* cubic spinel Zn2GeO4: PET-MAD-S 1.6 (machine-learned potential) volume 10.3 Å3/atom [experimental value: Zn2GeO4 (R-3): volume 13.41 Å³/atom (diffraction)]